Task: estimate the PBEsol result for TiSiO4 in Pmn21 (remark: without LO-TO splitting).
Answer: highest zone-center phonon 885 cm-1

Task: estimate the GFN1-xTB (tight binding) result for monoclinic Ti4NbN5 in C2/m (remark: without LO-TO splitting).
Answer: highest zone-center phonon 475 cm-1

Q: What does PBE+D4 give for rhombohedral Bi2Te3 in R-3m (remark: without LO-TO splitting)?
A: The highest zone-center phonon is 142 cm-1.
Experimentally, it has a highest zone-centre phonon of 133 cm⁻¹ (rhombohedral, 300 K, Raman).

Q: What does PBE give for orthorhombic TiSi in Cmmm ((100) plane strained biaxially by +1.2%) (remark: without LO-TO splitting)?
A: The highest zone-center phonon is 341 cm-1.

Q: What does LDA give for orthorhombic BN in Fmm2 (-2.4% [100] uniaxial strain) (remark: without LO-TO splitting)?
A: The highest zone-center phonon is 1461 cm-1.
In experiments on unstrained BN (hexagonal, P63/mmc), the highest zone-centre phonon is 1370 cm⁻¹ (Lorentz oscillator parameters from literature infrared data).

Q: What does MACE-MPA-0 (machine-learned potential) give for TaNbMn2Ru4 in R-3m (remark: without LO-TO splitting)?
A: The highest zone-center phonon is 228 cm-1.

Task: estimate the MACE-MPA-0 (machine-learned potential) result for cubic LaPbAlHfO6 in F-43m (remark: without LO-TO splitting).
Answer: highest zone-center phonon 776 cm-1

Q: What does GFN1-xTB (tight binding) give for Ga3AlAs4 in P3m1 (-1.5% uniaxial strain along [0001]) (remark: without LO-TO splitting)?
A: The highest zone-center phonon is 339 cm-1.

Task: estimate the PBEsol result for a two-dimensional structure of H2FeO2 (remark: without LO-TO splitting).
Answer: highest zone-center phonon 3661 cm-1

Task: estimate the PET-OMAD-S (machine-learned potential) result for tetragonal BaTiO3 (at 8 GPa) (remark: without LO-TO splitting).
Answer: highest zone-center phonon 492 cm-1
As measured, BaTiO3 (P4mm) at ambient pressure has a highest zone-centre phonon of 515 cm⁻¹ (single crystal, Raman).

Task: estimate the PBE result for orthorhombic ordered Sn0.5Ge0.25Si0.25 in Pmm2 ((001) plane strained biaxially by -1%) (remark: without LO-TO splitting).
Answer: highest zone-center phonon 334 cm-1

Task: estimate the PBE result for beta1-NiZn (+1% strain along [110], no Poisson relaxation) (remark: without LO-TO splitting).
Answer: highest zone-center phonon 244 cm-1

Task: estimate the Stillinger-Weber (force field) result for trigonal ordered Hg0.5Zn0.5S in P3m1 (remark: without LO-TO splitting).
Answer: highest zone-center phonon 449 cm-1

Q: What does PBEsol give for trigonal Hf2SnO6 in P-3m1 (at 5 GPa) (remark: without LO-TO splitting)?
A: The highest zone-center phonon is 609 cm-1.

Q: What does Stillinger-Weber (force field) give for trigonal ordered Cd0.5Hg0.5S0.5Se0.5 in P3m1 (remark: without LO-TO splitting)?
A: The highest zone-center phonon is 344 cm-1.

Q: What does PBEsol give for Ag2S in Cmcm (remark: without LO-TO splitting)?
A: The highest zone-center phonon is 294 cm-1.

Task: estimate the PET-OMat-S (machine-learned potential) result for wurtzite CdSe in P6_3mc (+2% strain along [0001], no Poisson relaxation) (remark: without LO-TO splitting).
Answer: highest zone-center phonon 166 cm-1

Q: What does Stillinger-Weber (force field) give for orthorhombic ordered Cd0.5Hg0.5S0.5Te0.5 in Pmm2 (remark: without LO-TO splitting)?
A: The highest zone-center phonon is 367 cm-1.

Task: estimate the SevenNet-0+D3(BJ) (machine-learned potential) result for trigonal ordered ZnSe0.75Te0.25 in P3m1 (remark: without LO-TO splitting).
Answer: highest zone-center phonon 219 cm-1

Task: estimate the bond-order (force field) result for orthorhombic Cd3Se2Te in Cmc2_1 (-2.4% [100] uniaxial strain) (remark: without LO-TO splitting).
Answer: highest zone-center phonon 227 cm-1

Q: What does optB88-vdW give for tetragonal Hf2Rh in I4/mcm (remark: without LO-TO splitting)?
A: The highest zone-center phonon is 218 cm-1.

Task: estimate the PBE result for TaSiAs in P4/nmm (remark: without LO-TO splitting).
Answer: highest zone-center phonon 406 cm-1
Measurements on TaSiAs (P4/nmm) find a highest zone-centre phonon of 420 cm⁻¹ (nanostructure, Raman).

Task: estimate the PET-OMat-S (machine-learned potential) result for hexagonal CrFeNi2P2 in P-62m (remark: without LO-TO splitting).
Answer: highest zone-center phonon 430 cm-1

Task: estimate the LDA result for Pb2SnS2Se in Imm2 (remark: without LO-TO splitting).
Answer: highest zone-center phonon 207 cm-1